Simulation summary

SnSO4 in Pnma was studied in hybrid DFT (HSE06), where its cell volume per atom equals 16.4 Å³ per atom. Experiment gives SnSO4 (Pnma) a volume of 13.87 Å³/atom (diffraction).
Within r2SCAN+rVV10, ZrCl4 in Cmmm is found to have a mass density of 2.92 g/cc, a ΔE vs. competing phases of 67 meV/atom and a cohesion energy of 4.34 eV atom⁻¹. Experimentally, ZrCl4 (P2/c) has a cohesive energy of 4.28 eV per atom (heats of formation). Experimentally, ZrCl4 (monoclinic, P2/c) has a density of 2.803 g/cm³ (288 K).
Ca2N in R-3m was studied in PBEsol with the coupling to phonons, where its γ equals 2.33 mJ/(mol K²).
MgBeB4 in Cmmm was studied in DFT (LDA), where its 1/α at 30.4 nm (TDDFT) equals 78.1 nm, its 1/α at 58.4 nm (TDDFT) equals 14.1 nm, its reflectance at a wavelength of 30.4 nm from time-dependent density functional theory equals 0.46 % and its reflectance at a wavelength of 58.4 nm from time-dependent density functional theory equals 23.2 %.